Calculated properties

We ran HSE06@PBE on B$_{3}$In$_{2}$N$_{3}$P$_{2}$ in Cm, no. 8 (at 5 GPa) and found that its calculated smallest direct gap is 1.723 eV. When Al$_{6}$N$_{5}$P in P$\bar{6}$m2, no. 187 is calculated with HSE06@PBE, the calculated smallest direct gap is 2.274 eV. When CdZnSc4O8 in F-43m (at 20 GPa) is calculated with DFT-r2SCAN, the calculated smallest direct gap is 3.965 eV. When Ga$_{2}$Hf$_{2}$InN$_{5}$ in R$\bar{3}$m, no. 166 (constrained to the Sc$_{2}$InHf$_{2}$N$_{5}$ lattice) is calculated with DFT-PBE, the calculated smallest direct gap is 0.956 eV. As measured, O3SrTi (Pm-3m) has a smallest direct gap of 3.75 eV (perovskite, ellipsometry). When cubic perovskite O$_{3}$SrTi is calculated with PBEsol0, the calculated smallest direct gap is 4.279 eV. Experiment gives unstrained CSi (cubic, F-43m) a smallest direct gap of 6.0 eV (300 K). We ran GFN1-xTB (tight binding) on 3C-CSi in F$\bar{4}$3m, no. 216 ((110) plane strained biaxially by +0.75%) and found that its calculated smallest direct gap is 3.757 eV. When a 2D sheet of HfSSe is calculated with HSE06@PBE, the calculated smallest direct gap is 2.573 eV. As measured, MgO2Zn (alloy, P63mc) has a band gap of 4.5 eV (film). When MgO$_{2}$Zn in P3m1, no. 156 (+3% uniaxial deformation along [0001], cell otherwise fixed) is calculated with HSE06@PBE, the calculated smallest direct gap is 3.445 eV. When HfO$_{5}$W in Pmm2, no. 25 ((001) plane strained biaxially by +2%) is calculated with DFT-PBE, the calculated smallest direct gap is 0.405 eV. When MgPb$_{5}$Se$_{3}$Te$_{3}$ in P3m1, no. 156 is calculated with PBE+D3(BJ), the calculated smallest direct gap is 1.073 eV. When Al$_{3}$O$_{6}$Sc in Cm, no. 8 (constrained to the ScGa$_{3}$O$_{6}$ lattice) is calculated with DFT-HSE06, the calculated smallest direct gap is 5.556 eV. Measurements on unstrained AgCl (Fm-3m) find a smallest direct gap of 5.15 eV (single crystal, direct transition at zone centre). We ran DFT-r2SCAN on NaCl-type AgCl ((111) plane strained biaxially by +1.6%) and found that its calculated smallest direct gap is 3.505 eV. We ran optB88-vdW on Ag2TaNbO6 in R-3 (+1% uniaxial strain along [0001]) and found that its calculated smallest direct gap is 1.469 eV. When Li$_{2}$O$_{6}$TaV in R3, no. 146 is calculated with GLLB-SC, the calculated smallest direct gap is 3.967 eV. We ran DFT-PBE on GaO$_{3}$Sc in C2/m, no. 12 (ε_[100] = -3%, uniaxial) and found that its calculated smallest direct gap is 3.615 eV. We ran GW (G₀W₀@LDA) on BaO$_{2}$STi in Pmm2, no. 25 and found that its calculated smallest direct gap is 3.036 eV. We ran GW (G₀W₀@PBE) on GaIn$_{2}$N$_{4}$Sc in Cm, no. 8 ((001) plane strained biaxially by -1.5%) and found that its calculated smallest direct gap is 1.716 eV. We ran DFT (LDA) on Ge$_{2}$SbScTe$_{5}$ in P3m1, no. 156 and found that its calculated smallest direct gap is 0.446 eV. In experiments on Al0.5In0.5N (alloy, wurtzite, P63mc), the optical gap is 2.56 eV (film, sputtered on sapphire, degenerate n-type 10^20-10^21 cm-3, Burstein-Moss shifted). We ran GW (G₀W₀@PBE) on AlInN$_{2}$ in P3m1, no. 156 (+2% uniaxial deformation along [0001], cell otherwise fixed) and found that its calculated smallest direct gap is 1.506 eV. When BInN$_{2}$ in P3m1, no. 156 is calculated with PBE0, the calculated smallest direct gap is 2.693 eV. Measurements on RuGe (B20 cubic, P213) at ambient pressure find a band gap of 0.15 eV (ceramic, electrical resistivity). When B20 RuGe in P213 (at 3 GPa) is calculated with GLLB-SC, the calculated smallest direct gap is 0.304 eV. In experiments on Ga0.6In0.4As (alloy, F-43m), the band gap is 0.9 eV (polycrystal, direct, n-type, extrapolated to 0 K, optical absorption). When As$_{5}$Ga$_{3}$In$_{2}$ in Imm2, no. 44 is calculated with HSE06+D3(BJ), the calculated smallest direct gap is 0.840 eV. When S$_{2}$SeSn$_{4}$Te in Pm, no. 6 ((100) in-plane biaxial strain of +1%, no out-of-plane cell relaxation) is calculated with rev-vdW-DF2, the calculated smallest direct gap is 0.774 eV. We ran GW (G₀W₀@PBE) on MoO$_{4}$W in P$\bar{6}$m2, no. 187 and found that its calculated smallest direct gap is 2.006 eV.